First-principles data

1. titanite-type CaO<sub>5</sub>Si<sub>2</sub>: vdW-DF-cx ΔH<sub>f</sub> -3.00 eV/atom [measured: CaO5Si2 (P-1): formation enthalpy = -2483 kJ/mol (by high-temperature oxide melt calorimetry)]
2. chalcopyrite AgFeSe<sub>2</sub> [I-42d, No. 122]: HSE06+D3 ΔH<sub>f</sub> -0.38 eV/atom